{"formula": "Ga3AlN4", "sg": "P3m1", "case": "Se substituting for N (site 1 of 4), 1 in 16", "experiment": "Ga3AlN4 (alloy, P63mc): band gap 3.95 eV (film, 106 nm, 300 K, spectroscopic ellipsometry)", "xc": "PBE+D3(BJ)", "calculated largest spacing between adjacent energy levels near the Fermi level [eV]": 1.399, "calculated E_gap (HOMO-LUMO) [eV]": 0.000}
{"formula": "Ga₂AsSb", "sg": "P3m1, No. 156", "experiment": "GaAs0.5Sb0.5 (alloy, F-43m): band gap 0.81 eV", "xc": "PBE0", "calculated largest spacing between adjacent energy levels near the Fermi level [eV]": 0.922, "calculated E_gap (HOMO-LUMO) [eV]": 0.922}